First-principles data

Crystal; Space group; System; Functional; Remark; Volume [Å³ per atom]; experimental value
trigonal W₂Mo₂S₃Se₅; P3m1, trigonal; -3% biaxial strain in the (0001) plane; MACE-MPA-0+D3(BJ) (machine-learned potential); -; 18.7; -
Ba2ZrTiO6; P4/mmm; -2% biaxial strain in the (110) plane; PET-OMat-S+D3(BJ) (machine-learned potential); -; 13.6; -
orthorhombic SiO₂ (silicon(IV) oxide); Pna2₁, orthorhombic; -1.5% uniaxial strain along [001]; Tersoff (force field); -; 15.7; unstrained SiO2 (P3221): volume = 12.58 Å³/atom (298 K, diffraction)
rhombohedral SnZn₄S₅; R3m, rhombohedral; -; PET-OMat-S (machine-learned potential); -; 21.5; -
Ti2VCN2; P-3m1; -1.6% uniaxial strain along [0001]; DFT-PBE; doubtful; 9.4; -
orthorhombic ordered W₀.₅Mo₀.₅O₃; Amm2, orthorhombic; -; DFT-PBE; -; 14.5; -
epsilon-dititanium nitride; -; -3% uniaxial strain along [100]; DFT (LDA); -; 11.7; unstrained Ti2N (P42/mnm): volume = 12.37 Å³/atom (diffraction)
wurtzite aluminium nitride; P6₃mc, hexagonal; -; r2SCAN+rVV10; -; 10.4; volume = 10.43 Å³/atom (diffraction)